First-principles data

Calculations on CaLi2Ga (Fm-3m) with GGA-PBEsol (remark: without LO-TO splitting) yield a top zone-centre optical mode of 327 cm-1.
Calculations on cubic Sn3P4 (P-43m) with PET-OMat-S (machine-learned potential) (remark: without LO-TO splitting) yield a top zone-centre optical mode of 308 cm-1.
Calculations on HfGeW2Si2 (Amm2) with MACE-MPA-0 (machine-learned potential) (remark: without LO-TO splitting) yield a top zone-centre optical mode of 362 cm-1.
With r2SCAN meta-GGA, we obtain for cubic PtTbP (F-43m) (remark: without LO-TO splitting) a top zone-centre optical mode of 192 cm-1.
Calculations on HfTiN2O (I4mm) with SevenNet-0+D3(BJ) (machine-learned potential) (remark: without LO-TO splitting) yield a top zone-centre optical mode of 720 cm-1.
With MACE-MPA-0 (machine-learned potential), we obtain for orthorhombic Cd2Mg2S3Se (Cmm2) (remark: without LO-TO splitting) a top zone-centre optical mode of 303 cm-1.
Calculations on triclinic C14H22CuN4 (P-1) (at 0.5 gigapascals) with HSE06+D3(BJ) (remark: doubtful: the cell isn't fully relaxed; without LO-TO splitting) yield a top zone-centre optical mode of 3593 cm-1.
Calculations on trigonal GaAl6ScAs8 (P3m1) with PET-MAD-S 1.6 (machine-learned potential) (remark: without LO-TO splitting) yield a top zone-centre optical mode of 388 cm-1.
Calculations on monoclinic C5FeO5 (C2/c) (at 3 gigapascals) with r2SCAN+D3(BJ) (remark: without LO-TO splitting) yield a top zone-centre optical mode of 2176 cm-1. In the lab, C5FeO5 (C2/c) at ambient pressure shows a highest zone-centre phonon of 2116 cm⁻¹ (120 K, Raman spectroscopy).
Calculations on tetragonal Ga6MoNb (P4/mmm) with GGA-PBEsol (remark: without LO-TO splitting) yield a top zone-centre optical mode of 254 cm-1.
Calculations on orthorhombic BiGa2SbO8 (Immm) with GGA-PBEsol (remark: without LO-TO splitting) yield a top zone-centre optical mode of 727 cm-1.
With GGA-PBEsol, we obtain for TaVB4 (Pmma) (remark: without LO-TO splitting) a top zone-centre optical mode of 949 cm-1.
Calculations on tetragonal Ru6Nb2Ta3Ni (P4mm) with SevenNet-l3i5 (machine-learned potential) (remark: without LO-TO splitting) yield a top zone-centre optical mode of 233 cm-1.
Calculations on triclinic C24H22N2O4 (P-1) with PET-OMat-S+D3(BJ) (machine-learned potential) (remark: without LO-TO splitting) yield a top zone-centre optical mode of 3184 cm-1.
With PET-OMat-S (machine-learned potential), we obtain for SnGeSSe (Pmmn) (remark: without LO-TO splitting) a top zone-centre optical mode of 223 cm-1.
Calculations on V6SnSb (Pm-3) with SevenNet-0 (machine-learned potential) (remark: without LO-TO splitting) yield a top zone-centre optical mode of 218 cm-1.
Calculations on tetragonal PtLaAs (I41md) with GGA-PBEsol (remark: without LO-TO splitting) yield a top zone-centre optical mode of 239 cm-1.
With PET-OMat-S (machine-learned potential), we obtain for MgPb2Hg2Te5 (Imm2) (remark: without LO-TO splitting) a top zone-centre optical mode of 232 cm-1.
With GGA-PBEsol, we obtain for rhombohedral NiLiC2O6 (R-3) (remark: without LO-TO splitting) a top zone-centre optical mode of 1376 cm-1.
With SevenNet-0 (machine-learned potential), we obtain for tetragonal SnScBaF (P4/nmm) (remark: doubtful: it relaxed to a cell whose proportions differ from the given one's by over 8%; without LO-TO splitting) a top zone-centre optical mode of 214 cm-1.
With MACE-MPA-0+D3(BJ) (machine-learned potential), we obtain for monoclinic Sc3SbSe2Te4 (Pm) (remark: without LO-TO splitting) a top zone-centre optical mode of 236 cm-1.
With PET-OMat-S (machine-learned potential), we obtain for hexagonal Ga5NiLa3 (P-62m) (remark: without LO-TO splitting) a top zone-centre optical mode of 158 cm-1.
With MACE-MPA-0 (machine-learned potential), we obtain for rhombohedral In2Ga5P4Sb3 (R3m) (remark: without LO-TO splitting) a top zone-centre optical mode of 339 cm-1.
Calculations on orthorhombic Ni5Mn (Cmmm) with PET-OMat-S (machine-learned potential) (remark: without LO-TO splitting) yield a top zone-centre optical mode of 282 cm-1.
Calculations on orthorhombic Al3Y2 (Cmcm) with GGA-PBEsol (remark: without LO-TO splitting) yield a top zone-centre optical mode of 368 cm-1.
With PET-OMAD-S+D3(BJ) (machine-learned potential), we obtain for trigonal TiLi2Cl6 (P-31m) (remark: without LO-TO splitting) a top zone-centre optical mode of 389 cm-1.
Calculations on tetragonal AlSc2YC (P4/mmm) with vdW-DF2 (remark: without LO-TO splitting) yield a top zone-centre optical mode of 417 cm-1.
With MACE-MPA-0 (machine-learned potential), we obtain for tetragonal Zn4Pt5Fe (P4/mmm) (remark: without LO-TO splitting) a top zone-centre optical mode of 222 cm-1.
With GGA-PBEsol, we obtain for Au3Al5 (Pmmm) (remark: without LO-TO splitting) a top zone-centre optical mode of 303 cm-1.
With GGA-PBEsol, we obtain for triclinic GaNaCl3Br (P1) (remark: without LO-TO splitting) a top zone-centre optical mode of 362 cm-1.
Calculations on RhCo4Ga5 (P4/mmm) with SevenNet-l3i5 (machine-learned potential) (remark: without LO-TO splitting) yield a top zone-centre optical mode of 231 cm-1.
Calculations on tetragonal GaNiPtPd (P4/nmm) with MACE-MPA-0 (machine-learned potential) (remark: without LO-TO splitting) yield a top zone-centre optical mode of 210 cm-1.